Simulation summary

Task: estimate the DFT (PBE) result for zinc-blende ZnSe in F-43m.
Answer: E_form -0.71 eV atom⁻¹
In experiments on it, the formation enthalpy is -163 kJ/mol (stilleite).

Task: estimate the GFN1-xTB (tight binding) result for wurtzite gallium(III) nitride in P63mc (biaxial ε∥ = +1%, (0001) plane).
Answer: mean atomic volume 13.2 A^3/atom
In the lab, unstrained GaN (P63mc) shows a volume of 11.52 Å³/atom (diffraction).